DFT (LDA) predicts that Al₂AsGa₂Sb₃ (R3m) (under uniaxial strain of -2.25% in the [0001] direction, other dimensions fixed) has a m_e* of 0.15 m_0. MACE-MPA-0+D3(BJ) (machine-learned potential) predicts that spinel Y2CdS4 (Fd-3m) (at 1.5 GPa) has a volume per atom of 24.5 Å3/atom. LAK predicts that Ge₅Se₄Te (C2/m) has a calculated direct band gap of 0.549 eV. DFT-PBEsol gives AsNbPTa (Imm2) (under biaxial strain of +1.6% in the (001) plane) (remark: doubtful) a mean Fermi velocity ⟨v_F⟩ of 3.249 10⁵ m/s. DFT-PBEsol gives HInO₂ (Pmn2₁) (remark: without LO-TO splitting) a highest optical phonon frequency at Γ of 2098 1/cm. SevenNet-0+D3(BJ) (machine-learned potential) predicts that Hf₂S₆Zr (R-3) (under biaxial strain of +1% in the (0001) plane) has a total energy per atom referenced to zero strain of 2.089 meV atom⁻¹ and an average in-plane normal stress (+ tensile, − compressive) of 1.538 GPa. DFT (r2SCAN) gives Sc2O3 (R-3) (remark: doubtful: it includes the strain energy of another functional's geometry) a structural energy difference relative to the R-3c form of 60.81 meV atom⁻¹. SevenNet-l3i5 (machine-learned potential) predicts that ilmenite-type NiMnO3 (R-3) has a volume per atom of 9.9 Å3/atom. rSCAN gives C₂N₃Nb₄V (P-6m2) a DOS within ~0.2 eV of E_F of 0.493 states/eV per atom. DFT-PBEsol gives AsB₄P₂Sb (Pmm2) (-1% uniaxial deformation along [001]) a volume per atom of 13.4 Å3/atom. PBE+U predicts that GdGe₂LiO₆ (C2/c) has a unit cell dimension a of 10.39 angstrom, a b lattice parameter of 9.807 angstrom, a lattice parameter c of 5.761 angstrom and an angle β between the conventional lattice vectors a and c of 110.7 deg. PET-MAD-S 1.6 (machine-learned potential) gives beta-Sn3N4 (P63/m) a frequency of the lowest Γ-point optical mode (negative values denote imaginary frequencies) of 45.28 1/cm. DFT-PBEsol gives CNNbTi (R3m) (under +1.12% shear between [1-100] and [0001]) a calculated energy gap of 0.00 eV. r²SCAN+rVV10 gives Ag₂GeO₄Pb (P-3m1) (at 4 GPa) a DOS within ~0.2 eV of E_F of 0.341 states/eV per atom. DFT-PBEsol gives cubic CaTiO3 (Pm-3m) (at 8 GPa) a unit cell dimension a of 3.793 angstrom, a crystal density of 4.137 g/cm^3 and an average nearest-neighbor distance of 2.054 angstrom. Experiment gives CaTiO3 (cubic perovskite, Pm-3m) at ambient pressure a = 3.897 Å (high-temperature phase, above about 1400 C). Experiment gives CaTiO3 (perovskite, Pnma) at ambient pressure a density of 4.03 g/cm³ (293 K). LAK gives Se₄TaW (P-6m2) (remark: doubtful: it includes the strain energy of another functional's geometry) an E_f of -0.64 eV atom⁻¹. WC gives GePb₂Sn (P3m1) (remark: doubtful: it includes the strain energy of another functional's geometry) an E_f of 0.29 eV atom⁻¹. PET-MAD-S 1.6 (machine-learned potential) predicts that InN₇Sc₆ (R-3m) (at 4 GPa) has a volume per atom of 11.2 Å3/atom. DFT-PBEsol gives CN₂Zr₃ (P-3m1) (under biaxial strain of -2% in the (0001) plane) a volume per atom of 11.8 Å3/atom. DFT-PBE predicts that MgO₄Zn₃ (Pmm2) (under biaxial strain of +0.75% in the (001) plane) has a unit cell dimension a of 3.302 angstrom, a b lattice parameter of 6.586 angstrom, a lattice parameter c of 4.553 angstrom, a crystal density of 4.770 g/cm^3, an average nearest-neighbor distance of 1.997 angstrom and a minimum first-shell distance around O of 1.983 angstrom. PET-OMat-S (machine-learned potential) gives Al₅PtTi₂ (P2) (remark: without LO-TO splitting) a highest optical phonon frequency at Γ of 354 1/cm. DFT-PBEsol predicts that LaLuO₃ (P3m1) (under biaxial strain of -2% in the (0001) plane) has a low-frequency dielectric constant of 20.0. Measurements on unstrained LaLuO3 (perovskite, Pnma) find a static permittivity of 22 (single crystal). DFT-PBEsol predicts that Ba₂H₆Zn (I4/mmm) has an E_f of -0.43 eV atom⁻¹. DFT-PBEsol gives α-quartz-type AsGaO₄ (P3₁21) (-1.6% uniaxial deformation along [11-20]) a total energy per atom referenced to zero strain of 0.572 meV atom⁻¹ and a uniaxial stress (+ tensile, − compressive) of -0.605 GPa. DFT (LDA) predicts that Cu₃Ni₂ (C2/m) (remark: doubtful: the average over energy may be far from the value at the Fermi level itself, and can even change the other way) has a DOS within ~0.2 eV of E_F of 0.825 states/eV per atom. DFT-PBEsol gives MoO₆Te (P4mm) (remark: doubtful) a calculated direct band gap of 1.353 eV. PET-OMat-S (machine-learned potential) predicts that Co₈Ta₃Ti (P-4m2) (under biaxial strain of -3% in the (001) plane) has a volume per atom of 12.1 Å3/atom. DFT-PBE predicts that MnTe (P6₃/mmc) (under biaxial strain of +2.4% in the (0001) plane) (remark: doubtful: it relaxed to a cell whose proportions differ from the given one's by over 8%) has a volume per atom of 24.2 Å3/atom. As measured, unstrained MnTe (Fm-3m) has a volume of 26.73 Å³/atom (diffraction). GW (G0W0 from PBEsol) gives Al₅GaN₆ (P4/mmm) a calculated energy gap of 4.21 eV. r²SCAN+rVV10 predicts that Mo₂S₇SeTi₂ (P3m1) has a DOS within ~0.4 eV of E_F of 0.191 states/eV per atom. DFT (LDA) gives Sb2Te3 (Pnma) (remark: doubtful: the gap is so narrow that the bands may be inverted) a m_e* of 0.19 m_0. DFT-PBE gives MgMnOSe (Pm) (under biaxial strain of +1% in the (010) plane) a net spin moment of 0.00 Bohr magnetons per atom.